Computed values

Crystal; Space group; Case; experiment; Theory; Result
ordered K0.25Rb0.75LiTe; Fmm2, #42; -; -; r²SCAN; atomic volume 32.0 Å^3/atom
Ag2Co8Ni; C2/m; on the lattice of Rh2Co8Ni; -; HSE06; theoretical band-gap energy 0.00 eV
AlB2-type chromium diboride; -; -; volume = 7.82 Å³/atom (diffraction); MS-PBEl; atomic volume 7.9 Å^3/atom
MnNi5Ga4; P4/mmm; at 10 GPa; -; LAK; "density of states N(E) averaged over approximately EF ± 0.2 eV 0.466 states/eV per atom; spin polarization ratio near the Fermi energy -20.84 %; largest on-site spin moment 3.807 μB"
Hf3Ge2; P4/mbm, #127; ε_biax = -2.4% in the (001) plane; -; HSEsol+SOC; density of states N(E) averaged over approximately EF ± 0.2 eV 0.471 states/eV per atom
Au6Mn5; Immm, #71; pressure: 16 GPa; -; PBEsol; atomic volume 14.5 Å^3/atom
MgCu2TiTe4; I-42m; -; -; PBEsol; E_form -0.34 eV atom⁻¹
Fr2P3; Fmmm, #69; -; -; PBEsol; E_form -0.43 eV atom⁻¹
δ′-Ti2N; I41/amd; +2.25% biaxial strain in the (110) plane; unstrained Ti2N (I41/amd): volume = 12.58 Å³/atom (diffraction); r²SCAN; atomic volume 13.0 Å^3/atom
MgCd2Zn3Te6; Cm, #8; -; -; GW (G0W0@r2SCAN); theoretical minimum direct band gap 2.080 eV
Li3AgLu4Se8; P-3m1; -; -; PET-OMat-S (machine-learned potential); "stiffness matrix element C44 12.94 GPa; Poisson's ratio (Hill) 0.293; vL (polycrystal) 3.353 km s⁻¹; S-wave velocity of the polycrystalline material 1.813 km s⁻¹; Debye temperature ΘD from the average sound velocity 212.2 K"
Ag5Ge; R32, #155; -; -; r²SCAN; atomic volume 17.3 Å^3/atom